r2SCANh run on CaUZr22O24N16 [P1] finished: calculated VBM–CBM gap = 2.84 eV
a Pourbaix diagram (r2SCAN, with tabulated energies of ions and oxides) run on GeHf2Si3 [Pmmn, #59], pH: 7 finished: Pourbaix decomposition energy at pH 7 and 0 V = 3.75 eV/atom, atomic fraction lost to dissolution or gas evolution at pH 7 and 0 V (excluding O and H) = 33 %, volume of O-bearing solid corrosion products normalized to the volume of material consumed (pH 7, 0 V) = 1.3
r2SCAN+U run on O8ScTi3 [P-1, #2] finished: enthalpy of formation = -3.19 eV/atom
r2SCAN+rVV10 run on GeSnTe2 [P2_1/c, #14] finished: volume = 30.3 A^3/atom
r2SCAN meta-GGA run on Si3Ti3V2 [P6_3/mcm, #193], (10-12) face finished: E_vac − E_F = 4.25 eV
r2SCAN meta-GGA run on CdMg2S3 [C2/m, #12], (10-1) face finished: ionization potential (IP) = 5.54 eV
r2SCAN meta-GGA run on La3O7Rh [Cmcm, #63] (remark: the magnetic order is undecided) finished: maximum local moment m_max = 0.89 μB, magnetization = 0.15 T, ferromagnetic stabilization energy relative to the lowest competing magnetic order = 1 meV per magnetic atom
r2SCAN meta-GGA run on FKO3W [P2_1/m, #11] finished: D_calc = 5.02 g/cm^3, energy relative to the most stable decomposition products = 13 meV/atom, cohesive energy per atom = 5.59 eV/atom
r2SCAN+rVV10 run on CaCdGe2N4 [Pc, #7] finished: enthalpy of formation = -0.51 eV/atom
HSE06 hybrid DFT run on Ba3O5Ti [P3_121, #152] finished: net magnetic moment μ = 0.00 μB/atom
r2SCAN meta-GGA run on GaHoO3 [Ia-3, #206] finished: enthalpy of formation = -3.04 eV/atom
r2SCAN meta-GGA run on In3O20Re5Tl2 [C2/c, #15] finished: volume = 17.9 A^3/atom
r2SCAN meta-GGA run on N8ReW3 [P-6m2, #187] finished: enthalpy of formation = -0.18 eV/atom
r2SCAN+rVV10 run on CsCuS2SeTi [Pnma, #62] finished: particle elongation (Gibbs–Wulff construction) = 1.02, ECS flatness = 1.03, area fraction of the dominant facet family in the Wulff shape = 38 %, weighted surface energy of the Wulff shape = 0.45 J m-2, formation energy of a 5-nanometer particle = -1.194 eV/atom, ECS sphericity = 0.92
r2SCAN meta-GGA run on O2Si [I-42d, #122] finished: enthalpy of formation = -3.02 eV/atom [observed: O2Si (α-quartz, P3121): formation enthalpy = -911 kJ/mol (298 K)]
HSE06 hybrid DFT run on CsHf6NO11 [C2/c, #15] finished: calculated VBM–CBM gap = 5.76 eV
r2SCAN+rVV10 run on Be3ReO3N2H [Pm] finished: volume = 7.7 A^3/atom
r2SCAN+rVV10 run on Ta(SeO3)F3 [P3], (10-12) surface finished: γ_surf = 0.46 J m-2
r2SCAN meta-GGA run on BNaSi [P6_3/mmc, #194] finished: net magnetic moment μ = 0.00 μB/atom
rev-vdW-DF2 run on N-Nb2O5 [C2/m, #12] finished: calculated VBM–CBM gap = 1.66 eV [observed: Nb2O5 (amorphous): band gap = 3.4 eV]
DFT (PBEsol) run on MoN6TaW2 [Cmcm, #63] finished: volume = 10.9 A^3/atom
r2SCAN+rVV10 run on Li2S4SnZn [I-4, #82], (102) face finished: ionisation potential from a semi-local functional = 6.67 eV, semi-local DFT electron affinity (EA) = 4.01 eV
r2SCAN+rVV10 run on CNb2Te3Y3 [P4/mmm, #123] finished: D_calc = 6.80 g/cm^3, energy relative to the most stable decomposition products = 336 meV/atom, cohesive energy per atom = 5.54 eV/atom, D(E_F) = 0.49 per eV per atom
r2SCAN meta-GGA run on Au4BaK2 [Immm, #71] finished: incompressibility = 25 GPa